formula  space group  case  theory  computed VBM–CBM gap [eV]  experiment
VNbTaN3  Pm, monoclinic  -  r²SCAN  0.00  -
AlLiSe2  R3m, rhombohedral  -  GW (G0W0 from PBE)  2.32  AlLiSe2 (Pna21): band gap = 3.6 eV (powder, optical band gap)
WTaS3Se  P3m1, trigonal  biaxially strained by +2% in the (0001) plane  LDA  0.00  -
Mo2W2S7Te  P3m1, trigonal  -  HSE06@PBE  0.81  -
W3NbTe8  Pmm2, orthorhombic  -  optB88-vdW  0.00  -
Bi2CdTe4  -  isolated sheet  r²SCAN  1.08  -
ZrHf3S7Se  Cm, monoclinic  +2.4% axial strain in the [010] direction  PBE+D3(BJ)  0.69  -
NbTaNa2O6  R3, rhombohedral  -  LDA  4.13  -